1. BiRuO₃ (space group R3c), -1% biaxial strain in the (11-20) plane: MACE-MPA-0 (machine-learned potential) volume per atom 13 Å³ per atom
2. WO₂Cl (space group P4/mmm): PET-OMat-S (machine-learned potential) volume per atom 19 Å³ per atom
3. Co₂Ge (dicobalt germanide) (space group Pnma): LDA (remark: doubtful) volume per atom 11 Å³ per atom
4. FeSbS₄ (space group Cm): PBE+D3(BJ) volume per atom 19 Å³ per atom
5. Ni2AsBr (space group P-6m2), at 5 GPa: MACE-MPA-0 (machine-learned potential) (remark: doubtful: it relaxed to a cell whose proportions differ from the given one's by over 8%) volume per atom 16 Å³ per atom
6. ordered Ge₀.₂₅Si₀.₇₅O₂ (space group C2/m): rigid-ion Morse (force field) volume per atom 9 Å³ per atom
7. ordered Sc₀.₅Al₀.₅N (space group R3̄m), +1% biaxial strain in the (10-10) plane: MACE-MPA-0 (machine-learned potential) volume per atom 10 Å³ per atom
8. BaCaTi₂O₆ (space group Fm3̄m): rigid-ion Morse (force field) volume per atom 12 Å³ per atom
9. CuNi₃Sn₂Bi (space group Cm), +1% uniaxial strain along [001]: PBE volume per atom 18 Å³ per atom
10. Bi₂AlFeO₆ (space group R3): PBE volume per atom 12 Å³ per atom
11. rhombohedral BiFeO3 (space group R3c): MACE-MPA-0 (machine-learned potential) volume per atom 13 Å³ per atom [experiment: volume = 12.36 Å³/atom (296 K, diffraction)]
12. In₃Ga₄AlP₈ (space group Pm): r²SCAN+rVV10 volume per atom 22 Å³ per atom
13. SiGe9 (space group Imm2), -0.5% biaxial strain in the (100) plane: GFN1-xTB (tight binding) volume per atom 24 Å³ per atom
14. ZrWTaC₃ (space group P3m1): PBEsol volume per atom 11 Å³ per atom
15. Ge₂BiSbTe₅ (space group Cm): PET-OMat-S (machine-learned potential) volume per atom 33 Å³ per atom
16. Ba₃SiO (space group Pm3̄m): r2SCAN volume per atom 32 Å³ per atom
17. Mo₂Co (space group Fm3̄m): AM05 volume per atom 15 Å³ per atom
18. WC-type tantalum monocarbide: LDA volume per atom 11 Å³ per atom [experiment: TaC (Fm-3m): volume = 11.04 Å³/atom (diffraction)]
19. PbBeS₂ (space group P3m1): r2SCAN volume per atom 23 Å³ per atom
20. Li5MnO4 (space group Aea2): PBE+U volume per atom 10 Å³ per atom
21. TaNb₂CN₂ (space group Immm): PBEsol volume per atom 11 Å³ per atom
22. TiNbGe₂ (space group Cmmm): r2SCAN volume per atom 16 Å³ per atom
23. SnS₂ (tin(IV) sulfide) (space group Fd3̄m): PBE volume per atom 24 Å³ per atom
24. Pb₂ScSbO₆ (lead scandium antimonate) (space group Amm2): LDA+U volume per atom 13 Å³ per atom